Simulation summary

At the DFT (LDA) level, KIF2 (P63/mmc) shows an average volume per atom of 23.3 Å³/atom.
According to DFT-r2SCAN, ferroelectric LiNbO3 (+1.2% uniaxial strain along [0001]) has a cell length a of 5.122 Å, a unit cell dimension c of 14.05 Å, a ρ of 4.614 g/cm^3, an average nearest-neighbor distance of 1.912 Å, a shortest center-to-vertex distance in the O coordination polyhedron of 1.877 Å and a longest center-to-vertex distance in the O coordination polyhedron of 2.242 Å. As measured, unstrained LiNbO3 (R3c) has a = 5.148, c = 13.848 Å (powder XRD). As measured, unstrained LiNbO3 (trigonal, R3c) has a density of 4.64 g/cm³ (X-ray density).